Cu2CdTiS4 (#121) by r2SCAN => average volume per atom 20.1 Å3/atom
CdHgZn2Te2Se2 (#8) by Stillinger-Weber (force field) => average volume per atom 28.1 Å3/atom
Y3LuB4 (Cm), -0.8% biaxial strain in the (001) plane by MACE-MPA-0 (machine-learned potential) => average volume per atom 18.1 Å3/atom
VWSe3Te (#156) by r²SCAN+D3(BJ) => average volume per atom 21.6 Å3/atom
Zr2Ti2GeSi (P4mm), +2% biaxial strain in the (001) plane by rVV10 => average volume per atom 18.7 Å3/atom
CdSb-type zinc monoarsenide, -2.4% [010] uniaxial strain by PBEsol => average volume per atom 18.8 Å3/atom [observed: unstrained ZnAs (Pbca): volume 19.46 Å³/atom (100 K, diffraction)]
L12 TaIr3, at 2 GPa by HISS => average volume per atom 14.4 Å3/atom [observed: TaIr3 (Pm-3m) at ambient pressure: volume 14.67 Å³/atom (diffraction)]
TaRh2 (Cmcm), -2.4% biaxial strain in the (010) plane by PBEsol => average volume per atom 14.4 Å3/atom